DFT results

## BaLiZnAl (R3m), on the lattice of BaCuZnAl
HSE06 hybrid DFT results
theoretical band gap: 0.0 eV

## B₂PAs (I-42d, no. 122), +1.6% axial strain in the [001] direction
DD-RSH-CAM results
theoretical band gap: 1.8 eV

## Ag₂CdGeS₄ (I-42m, no. 121)
HSE06 hybrid DFT results
theoretical band gap: 1.7 eV
observed: Ag2CdGeS4 (Pna21): band gap = 2.32 eV (UV/vis/NIR diffuse reflectance)

## CuCdHgGaSe₄ (I-4, no. 82)
WC results
theoretical band gap: 0.0 eV

## V2GeO6 (C2/m), spins ferromagnetic
WC results
theoretical band gap: 0.0 eV

## TiNb4 (C2/m), +1.6% uniaxial strain along [100], other dimensions held
DFT-LDA results
theoretical band gap: 0.0 eV

## Rh₃Zn intermetallic (Imm2, no. 44), -1.5% isotropic strain within the (100) plane
DFT (PBEsol) results
theoretical band gap: 0.0 eV

## calcium aluminum telluride CaAl₂Te₄ (P-42m, no. 111)
r2SCAN meta-GGA results
theoretical band gap: 1.6 eV

## Ru₂FeAl intermetallic (Fm-3m, no. 225), -0.8% isotropic strain within the (110) plane
DFT (PBEsol) results
remark: not the ground state
theoretical band gap: 0.0 eV

## HfSi3C4 (Amm2)
DFT (PBEsol) results
theoretical band gap: 0.9 eV

## lithium cerium antimonide Li₃CeSb₂ (P-3m1, no. 164), shear strain of +3.6% between the [11-20] and [1-100] directions
HSE06 hybrid DFT results
theoretical band gap: 0.2 eV

## CaCu₃PdZn₂ intermetallic (Fmm2, no. 42), -1.6% isotropic strain within the (001) plane
vdW-DF results
theoretical band gap: 0.0 eV

## lithium niobium oxide LiNbO₂ (P6₃/mmc, no. 194)
B3PW91 results
theoretical band gap: 2.9 eV

## scandium indium gallium oxide Sc₂InGaO₆ (R3, no. 146), +1.5% axial strain in the [11-20] direction
HSE06 hybrid DFT results
theoretical band gap: 4.8 eV

## TaMnIrNi intermetallic (Pmmm, no. 47), lattice parameters set to VMnIrNi values
HSE06 hybrid DFT results
theoretical band gap: 0.0 eV

## technetium palladium oxide TcPdO₄ (P2₁/c, no. 14), lattice parameters set to MnPdO₄ values
DFT (PBEsol) results
remark: doubtful: a missing or small moment may come from starting with too little spin, or none
theoretical band gap: 0.0 eV

## Na2PbSiSe4 (I-42m), on the lattice of Na2BaSiSe4
WC results
theoretical band gap: 1.7 eV

## rhombohedral S (R-3), -2.25% biaxial strain in the (11-20) plane, other dimensions held
GW (G0W0@PBEsol) results
theoretical band gap: 3.6 eV
observed: unstrained S (Fddd): band gap = 2.65 eV (direct)

## C6H6O7 (P212121), at 2 GPa
evGW@r2SCAN results
theoretical band gap: 8.8 eV

## double perovskite NaLa₂TaO₆, -0.5% isotropic strain within the (001) plane
HSE06 hybrid DFT results
theoretical band gap: 5.7 eV

## AlB₂N₂P (P3m1, no. 156)
DFT-LDA results
theoretical band gap: 0.7 eV

## PbBiSe₂F (P4/nmm, no. 129), lattice parameters set to BaBiSe₂F values
AM05 results
theoretical band gap: 0.9 eV

## Ba₂NCl (R-3m, no. 166)
r2SCAN meta-GGA results
theoretical band gap: 1.3 eV

## copper tin zinc oxide CuSnZn₂O₄ (Imm2, no. 44), pressure: 4 GPa
rev-vdW-DF2 results
theoretical band gap: 0.0 eV